DFT results

| compound | space group | case | theory | result | expt. |
|---|---|---|---|---|---|
| rhombohedral potassium niobate | R3m | - | HSE06 | computed VBM–CBM gap 3.90 eV | - |
| NbS2I2 | C2/m | - | r²SCAN+D4 | shear modulus μ 12 GPa; elastic modulus (E) 29 GPa | - |
| Mo3FeS4 | P-1 | - | HSE06 | computed VBM–CBM gap 1.23 eV | - |
| CeLiRbO3 | Cmcm | - | r2SCAN | B0 59 GPa | - |
| CsBa6Ru3Os2O18 | P-3m1 | - | PBEsol | mass per unit volume 6.96 g cm⁻³; signed distance to the hull of all other phases (positive above) 33 meV atom⁻¹; density of states at the Fermi level 0.38 per eV per atom | - |
| Ga4Co | R-3m | (10-11) surface plane, no spin | r2SCAN | WF 4.41 eV | - |
| Cs2ThSb2 | Ibam | - | r²SCAN+rVV10 | computed VBM–CBM gap 1.16 eV | - |
| In2BeMg3Li2Te8 | C2 | - | r²SCAN+rVV10 | average volume per atom 31.4 Å^3/atom | - |
| B4O3N2 | Cmcm | - | r2SCAN | heat of formation -1.98 eV per atom | - |
| TaTi3LaN5 | Pmmn | - | r2SCAN | shear modulus μ 134 GPa; elastic modulus (E) 339 GPa | - |
| CdSiN2 | Pna21 | - | a hybrid's calculation of manganese's light (HSE06 ΔSCF on r²SCAN+U's structure, scaled to measurement) | Eem(Mn²⁺) 2.19 eV | - |
| WNb5Li6OF35 | P1 | - | r²SCAN+rVV10 | mass per unit volume 4.08 g cm⁻³; signed distance to the hull of all other phases (positive above) 23 meV atom⁻¹; cohesive energy Ec 5.06 eV per atom | - |
| Cu12Cd6Ge5PoTe24 | C2 | - | HSEsol | average volume per atom 28.4 Å^3/atom | - |
| GaMoGe | Pnma | (001) surface plane | r2SCAN | adsorption energy E_ads of O at the r2SCAN level 0.18 eV; adsorption energy E_ads of C at the r2SCAN level 2.63 eV; r2SCAN adsorption energy of C relative to that of O 2.46 eV | - |
| LuY4Co4Al3 | Pm | - | r2SCAN | B0 72 GPa | - |
| Zn3Hg3Se4S2 | Fdd2 | - | r²SCAN+rVV10 | shear modulus μ 21 GPa; elastic modulus (E) 56 GPa | - |
| TaBe3N3 | P63/mmc | - | r2SCAN | mass per unit volume 7.51 g cm⁻³; signed distance to the hull of all other phases (positive above) 158 meV atom⁻¹; cohesive energy Ec 5.92 eV per atom; density of states at the Fermi level 0.12 per eV per atom | - |
| LiTaB2O6 | R-3 | - | r²SCAN+U | heat of formation -2.81 eV per atom | - |
| In2AuKS4 | P-3m1 | - | r²SCAN+rVV10 | shear modulus μ 15 GPa; elastic modulus (E) 42 GPa | - |
| Al10Ga2BeZn5O24 | C2 | - | r2SCAN | elastic modulus (E) 279 GPa | - |
| Al2Li2GeTe6 | C2 | (001) surface plane, slab: large | the study of adsorption in HSE06 (starting from r²SCAN+rVV10's structures) | H adsorption energy (HSE06) -0.22 eV | - |
| ZrPaSrNaO6 | R3 | - | r2SCAN | B0 80 GPa | - |
| Zn4In8Se15S | P3m1 | - | r2SCAN | average volume per atom 26.5 Å^3/atom | - |
| Sr3Al2As4 | C2/c | - | r2SCAN | average volume per atom 27.0 Å^3/atom | - |
| ULiO3Cl | Imma | - | r²SCAN+rVV10 | mass per unit volume 4.96 g cm⁻³; signed distance to the hull of all other phases (positive above) 46 meV atom⁻¹; cohesive energy Ec 5.74 eV per atom | - |
| Hf16Ta2CdGa4C12Bi4 | P-3m1 | - | r²SCAN+rVV10 | elongation ratio of the Wulff shape 1; degree of flatness of the equilibrium particle shape 8.4; relative area of the most exposed facet family in the Wulff construction 82 %; weighted surface energy γ̄ (Wulff shape) 0.53 J m-2; equilibrium morphology sphericity 0.47 | - |
| Zn3BN3 | P63/m | - | r2SCAN | net magnetization 0.00 μ_B/atom | - |
| YNaCs2Br6 | P21/c | - | r2SCAN | heat of formation -2.11 eV per atom | - |
| Fe2Co | P4/mmm | (213) surface | r2SCAN | surface energy 2.89 J m-2 | - |
| In2Se3 | Cm | - | r²SCAN+rVV10 | B0 36 GPa | In2Se3 (beta' (monoclinic, layered), C2/m): bulk modulus 41.7 GPa (powder, synchrotron XRD in diamond anvil cell) |
| MgGeS2 | R-3m | - | r2SCAN | average volume per atom 19.0 Å^3/atom | - |
| WY3O7 | Cmcm | - | r²SCAN+U | B0 163 GPa | - |